DFT results

orthorhombic ZrTe$_5$ (zirconium pentatelluride) (space group Cmcm, orthorhombic), Bi substitutional on Zr (Bi$_\text{Zr}$), 1/6 substitution; r²SCAN+D3(BJ); lattice constant a 4.042 Å; lattice constant b 14.96 Å; c-axis lattice parameter 13.72 Å; ⟨d$_{NN}$⟩ (dopant site, 8-fold coordination) 3.177 Å; change in cell volume per atom 2.473 %
rhombohedral In$_3$Al$_2$N$_4$As (space group R3m, rhombohedral); r2SCAN; lattice constant a 3.519 Å; c-axis lattice parameter 43.77 Å; density 5.617 g/cm³; mean distance to the closest neighbouring atom 2.048 Å; shortest interatomic distance d$_{min}$ 1.850 Å
monoclinic zirconium titanium telluride ZrTiTe$_4$ (space group P2/m, monoclinic); r²SCAN+D3(BJ); lattice constant a 6.607 Å; lattice constant b 3.886 Å; c-axis lattice parameter 6.737 Å [measured: c = 6.55 Å (X-ray diffraction, on the paper's own axes)]
4H-silicon carbide (space group P6$_3$mc, hexagonal), As substitutional on C (As$_\text{C}$) (site 2 of 2), 25% As-doped; r2SCAN; lattice constant a 3.163 Å; c-axis lattice parameter 11.28 Å; ⟨d$_{NN}$⟩ (dopant site, 4-fold coordination) 2.330 Å; change in cell volume per atom 18.25 %
Cd11InHg4Zn8S24 (space group P3m1); r2SCAN; lattice constant a 8.070 Å; c-axis lattice parameter 20.10 Å
tetragonal PtPd$_3$Au$_2$ intermetallic (space group P4/mmm, tetragonal); r2SCAN; lattice constant a 2.813 Å; c-axis lattice parameter 11.98 Å
orthorhombic Cs$_4$Au$_3$Ag intermetallic (space group Pmm2, orthorhombic), Zn substitutional on Ag (Zn$_\text{Ag}$), 1/4 substitution; r2SCAN; lattice constant a 4.998 Å; lattice constant b 5.141 Å; c-axis lattice parameter 12.80 Å; ⟨d$_{NN}$⟩ (dopant site, 2-fold coordination) 2.572 Å; change in cell volume per atom 0.233 %
tetragonal MgHf$_4$Zr$_5$ intermetallic (space group P4/mmm, tetragonal); r2SCAN; lattice constant a 3.176 Å; c-axis lattice parameter 22.73 Å; density 8.652 g/cm³; mean distance to the closest neighbouring atom 3.156 Å; shortest interatomic distance d$_{min}$ 3.127 Å
monoclinic Bi$_2$S$_3$O$_{12}$ (space group C2/c, monoclinic), Br substitutional on O (Br$_\text{O}$) (site 1 of 6), 1/24 substitution; PBEsol; lattice constant a 17.66 Å; lattice constant b 6.816 Å; c-axis lattice parameter 8.328 Å; average distance from the dopant site to its nearest neighbor 2.674 Å; change in cell volume per atom 2.578 %
hexagonal Sr$_5$Bi$_3$ intermetallic (space group P6$_3$/mcm, hexagonal); r2SCAN; lattice constant a 9.731 Å; c-axis lattice parameter 7.571 Å [measured: a = 9.63, c = 7.63 Å (Mn5Si3 type, X-ray diffraction)]
Fe2Si (space group P-3m1); PBEsol; lattice constant a 3.883 Å; c-axis lattice parameter 4.776 Å; density 7.443 g/cm³; mean distance to the closest neighbouring atom 2.358 Å; mean Fe–neighbor distance (8 nearest neighbors) 2.385 Å [measured: a = 4.052 Å (hexagonal); Fe2Si (phase not stated): density = 7 g/cm³]
rhombohedral magnesium gallium tin oxide MgGa$_2$SnO$_6$ (space group R3, rhombohedral); r2SCAN; lattice constant a 5.126 Å; c-axis lattice parameter 13.77 Å